Calculated properties

Crystal  Symmetry  Case  experiment  Functional  Volume per atom [A^3/atom]
In2B4PSb5  Cm  -  -  PET-OMat-S (machine-learned potential)  22.0
Mg₂YAsO₆  R3  R3 order with 46% unlike pairs  -  HSE06  10.4
Y₂ScInN₄ (yttrium scandium indium nitride)  Pmm2  -  -  r2SCAN  13.4
intermetallic Rh₃Cu₇  Cm  -  -  PBEsol  12.1
GeSi₁₀C₅  P3m1  at 12 GPa  -  GFN1-xTB (tight binding)  12.7
AuCu3  Pmm2  -  AuCu3 (Pm-3m): volume 13.08 Å³/atom (diffraction)  r2SCAN  13.2
Ga₅Al₂Sb₇ (gallium aluminum antimonide)  I4̄m2  -1.2% uniaxial strain along [001]  -  PBEsol  28.7
intermetallic V₃Co  P6₃/mmc  -  -  PBEsol  12.4
Sc₆Si₂BC  C2/m  -  -  PBEsol  17.4
BAlAs₂  P3m1  -  -  r2SCAN+D3(BJ)-ATM  18.0
thiourea (thiocarbamide) phase VI  -  at 1.5 GPa  -  PET-OMat-S+D3(BJ) (machine-learned potential)  9.4
V2TaC2  C2/c  -  -  BEEF-vdW  11.3